| formula | space group | case | functional | remark | result | measured |
|---|---|---|---|---|---|---|
| ordered Sn0.75Si0.25C | P-43m, cubic | biaxial ε∥ = +1.2%, (001) plane | hybrid DFT (HSE06) | - | calculated band gap 2.28 eV | - |
| ZnO | P42/mnm, tetragonal | +1% biaxial (001) strain at constant perpendicular cell length | DFT (PBE) | doubtful | mean electronic relative permittivity 5.306; long-wavelength refractive index (mean over directions) 2.303 | unstrained ZnO (P63mc): refractive index = 2 (visible); unstrained ZnO (wurtzite, P63mc): electronic permittivity = 3.75 |
| stishovite (SiO2) | - | - | non-SCC DFTB (tight binding) | - | energy relative to the C2221 structure 157.8 meV/atom | - |
| MoN | P63/mmc, hexagonal | strained +3.6% in shear between [1-100] and [0001] | DFT (PBE) | - | density of states within about 0.2 eV of the Fermi level 0.403 states/eV per atom; energy relative to the unstrained cell 8.860 meV/atom; shear stress 7.719 GPa | - |
| TaMnFe | Amm2, orthorhombic | under uniaxial strain of -3% in the [100] direction | PET-OMat-S (machine-learned potential) | - | volume 12.8 Å³/atom | - |
| SnZnO2 | P4mm, tetragonal | - | PBE+D3(BJ) | - | volume 16.8 Å³/atom | - |
| HfMn9O20 | C2/m, monoclinic | - | PBE+U | - | largest spin moment on one atom 3.190 μB | - |
| ordered HgS0.8Se0.2 | I-4m2, tetragonal | - | DFT (PBEsol) | - | energy of formation -0.18 eV/atom | - |
| RbLaTi2S6 | P4/mmm, tetragonal | - | DFT (PBEsol) | - | lattice constant a 4.746 Å; lattice constant c 9.360 Å; density 4.036 g/cm³; mean distance to the nearest neighbour 2.541 Å | - |
| TiFe | Pm-3m | - | PET-OMat-S (machine-learned potential) | - | longitudinal speed of sound in a polycrystal 6.791 km/s; transverse speed of sound in a polycrystal 3.745 km/s; elastic Debye temperature 530.0 K | Debye temperature = 529 K (CsCl type, Mossbauer lattice temperature from 78-295 K slope, bare Fe atom mass assumed, 57Fe Mossbauer recoil-free fraction) |
| MgTe3 | P-421m, tetragonal | biaxial ε∥ = -2%, (001) plane | HSE06@PBE | - | calculated band gap 0.87 eV | - |
| Pb2CGe | R3m | - | PET-OMAD-S (machine-learned potential) | without LO-TO splitting | top optical phonon 441 cm-1 | - |
| ZrNb5CN5 | P4mm, tetragonal | under uniaxial strain of -1.6% in the [001] direction | DFT (PBEsol) | - | density of states within about 0.4 eV of the Fermi level 0.445 states/eV per atom; uniaxial stress, positive in tension -10.00 GPa | - |
| Ge-IV | - | - | Tersoff (force field) | - | volume 21.0 Å³/atom | Ge (Fd-3m): volume = 22.63 Å³/atom (298 K, diffraction) |
| As2Se3 | - | freestanding sheet | DFT (PBEsol) | - | calculated band gap 1.38 eV | - |
| cubic SrTiO3 | Pm-3m, cubic | under uniaxial strain of +1% in the [110] direction | r²SCAN+rVV10 | - | lowest optical phonon at the zone centre (negative if imaginary) -96.65 cm⁻¹ | - |